First-principles data

crystal  space group  theory  result  measured
Sr₆InGe₂  No. 71  r2SCAN  largest sphere-integrated spin magnetic moment 0.13 Bohr magnetons  -
Ir₃S₈  No. 148  r2SCAN  largest sphere-integrated spin magnetic moment 0.22 Bohr magnetons  -
Mn₃Pt  No. 115  r2SCAN  largest sphere-integrated spin magnetic moment 3.86 Bohr magnetons  Mn3Pt (Pm-3m): ordered moment = 3 μB (for Mn, 77 K, neutron powder diffraction)
VCoIr₆  No. 123  r2SCAN  largest sphere-integrated spin magnetic moment 2.14 Bohr magnetons  -
CaAgZn₂F₈  No. 119  r2SCAN  largest sphere-integrated spin magnetic moment 0.59 Bohr magnetons  -
Nb₃Mn₈Ga  No. 156  r2SCAN  largest sphere-integrated spin magnetic moment 2.91 Bohr magnetons  -
Zr₄MnBi₂  No. 140  r2SCAN  largest sphere-integrated spin magnetic moment 2.65 Bohr magnetons  -
FrIrTeO₆  No. 74  r2SCAN  largest sphere-integrated spin magnetic moment 0.66 Bohr magnetons; E(best non-AM order) − E(best AM order) -2.2 meV per magnetic atom  -
K₂CoO₂  No. 14  r2SCAN+U  largest sphere-integrated spin magnetic moment 2.29 Bohr magnetons; E(best non-AM order) − E(best AM order) -41 meV per magnetic atom  -
Au₂NbVS₄  No. 187  r2SCAN  largest sphere-integrated spin magnetic moment 1.03 Bohr magnetons  -
V₅Ir₄Pt  No. 123  r2SCAN  largest sphere-integrated spin magnetic moment 0.68 Bohr magnetons  -
Mn3Ni2RhP3  Amm2  r2SCAN  largest sphere-integrated spin magnetic moment 3.61 Bohr magnetons  -